Simulation summary

When Nb₂V₂C₃N (R3̄m) is calculated with optB88-vdW, the calculated band gap is 0.0 eV. When yttrium indium carbide (YIn₃C₃) (P6₃/mmc) is calculated with HISS, the volume is 16 Å³/atom. We ran v2-sregTM on hafnium zirconium tantalum selenide (HfZrTaSe₆) (Cm) (in the HfZrTaS₆ lattice) and found that its density of states within about 0.2 eV of the Fermi level is 0.301 states/eV per atom. When PdCo2AsTe (P21/m) is calculated with r2SCAN, the volume is 16 Å³/atom. When lead cadmium sulfide (PbCd₄S₅) (Imm2) is calculated with HSE06, the density is 4.969 g/cm³, the mean distance to the nearest neighbour is 2.576 Å, the lattice constant a is 4.204 Å, the lattice constant b is 21.73 Å, the lattice constant c is 5.978 Å and the mean distance from the S site to its 4 nearest neighbours is 2.614 Å. We ran r2SCAN on In₅P₂As₂Sb (C2) and found that its calculated band gap is 0.4 eV. We ran HSE06 on Ti₂FeIr₂PdAl₂ (P4̄m2) and found that its formation energy is -0.9 eV/atom. We ran TPSS on intermetallic TiFeIr₆ (P6̄m2) (remark: not the ground state) and found that its density of states within about 0.2 eV of the Fermi level is 0.759 states/eV per atom, its spin polarisation near the Fermi level is 34.59 % and its largest spin moment on one atom is 2.491 μB. When indium gallium aluminum arsenide (In₃GaAl₂As₆) (Cm) is calculated with vdW-DF-cx, the onset of strong absorption (10 per μm) is 1.706 eV, the reflectance at 589 nm is 42.56 %, the refractive index at 589 nm is 4.282, the extinction coefficient at 589 nm is 1.385, the refractive index at 193 nm is 0.998 and the extinction coefficient at 193 nm is 2.402. When Ga₇AlAs₂Sb₆ (Pm) (+2.4% isotropic strain within the (001) plane) is calculated with PBEsol, the volume is 28 Å³/atom. When intermetallic ZrCo₅ (F4̄3m) ([111] axis strained uniaxially by -3.6%) is calculated with r2SCAN, the density of states within about 0.2 eV of the Fermi level is 0.942 states/eV per atom, the spin polarisation near the Fermi level is -60.80 %, the largest spin moment on one atom is 1.870 μB, the orbital moment of the most magnetic element is 0.082 μB, the energy relative to the unstrained cell is 10.53 meV/atom and the uniaxial stress, positive in tension is -7.546 GPa. When CdZnGeSe₄ (I4̄) (-4.5% isotropic strain within the (001) plane) is calculated with TPSS, the mean electron effective mass is 0.14 m_e. When InGa₄P₂N₂Sb (Cm) (P = 5 GPa) is calculated with BLYP, the volume is 19 Å³/atom. Experimentally, PbS (Fm-3m) has a volume of 26.06 Å³/atom (250 K, diffraction). When PbS (I4/mmm) is calculated with PBEsol, the volume is 26 Å³/atom. We ran r2SCAN+D3(BJ) on Pd₃SeS₅ (R3) and found that its volume is 18 Å³/atom. Experimentally, Cu2CdGeS4 (Pmn21) has a band gap of 2.05 eV (orthorhombic wurtzite-like, quoted from earlier experiment). When wurtzite-stannite Cu₂CdGeS₄ (Pmn2₁) is calculated with CAM-B3LYP, the calculated smallest direct gap is 4.574 eV. We ran PBEsol on Hf₆MnAsP (P6̄) (magnetic moments reversed on every other (101̄1) plane) and found that its volume is 18 Å³/atom. We ran HSE06@PBE on IrTe₆Cl₃ (R3̄c) and found that its calculated band gap is 1.6 eV. When Au2CuSn (Fm-3m) is calculated with r2SCAN, the volume is 18 Å³/atom. We ran PBEsol on zirconium titanium oxide (ZrTiO₄) (P4̄2₁m) ([001] axis strained uniaxially by +2%) (remark: doubtful) and found that its lowest optical phonon at the zone centre (negative if imaginary) is 58.14 cm⁻¹. As measured, unstrained MnGe (B20 cubic, P213) has an ordered moment of 1.83 μB (for Mn, 10 K, neutron powder diffraction). When B20-type MnGe ([001] axis strained uniaxially by -3%) is calculated with r2SCAN, the density of states within about 0.2 eV of the Fermi level is 0.384 states/eV per atom, the spin polarisation near the Fermi level is -19.57 % and the largest spin moment on one atom is 2.455 μB. When Ba₄SbTe₂Br (I4/mmm) is calculated with PBEsol, the volume is 41 Å³/atom. We ran PBEsol on intermetallic Ca₃Ni₈In (R3m) (P = 15 GPa) and found that its density of states within about 0.4 eV of the Fermi level is 0.731 states/eV per atom. When Ba₂LiO₂F (R3̄m) is calculated with PBEsol, the hole mass (harmonic mean over directions) is 2.058 m_e, the shear modulus (Hill average) is 14.47 GPa, the Young's modulus (Hill average) is 39.65 GPa, the elastic constant C11 is 82.52 GPa and the elastic constant C12 is 44.81 GPa. We ran r2SCAN on Hf₄CN (I4₁md) and found that its volume is 16 Å³/atom. We ran MACE-MPA-0 (machine-learned potential) on intermetallic MoIr₂Co (Amm2) and found that its shear modulus (Hill average) is 171.9 GPa, its Young's modulus (Hill average) is 437.6 GPa, its Poisson's ratio (Hill average) is 0.273, its longitudinal speed of sound in a polycrystal is 5.805 km/s, its transverse speed of sound in a polycrystal is 3.245 km/s and its elastic Debye temperature is 449.3 K. In the lab, C4H5F2NO2 (P21/c) at ambient pressure shows a volume of 9.49 Å³/atom (293 K, diffraction). When C₄H₅F₂NO₂ (P2₁/c) (P = 1.5 GPa) is calculated with rVV10, the volume is 8 Å³/atom. When RaCrSeO6 (P312) (at 6 GPa) is calculated with SCAN, the density of states within about 0.2 eV of the Fermi level is 0.442 states/eV per atom, the spin polarisation near the Fermi level is 100 % and the largest spin moment on one atom is 2.057 μB. When Al₇As₄Sb₃ (R3) is calculated with mTASK, the mean electron effective mass is 0.31 m_e. When intermetallic Ag₃CuRu₂ (Amm2) is calculated with r2SCAN, the net magnetic moment is 0.6 μB/atom. When Ba₂ZrO₂Se₂ (I4/mmm) is calculated with PBEsol, the formation energy is -2.6 eV/atom. We ran PBEsol+U on NaAgZnSnS₄ (I4̄) (+2% isotropic strain within the (100) plane) and found that its calculated smallest direct gap is 0.908 eV.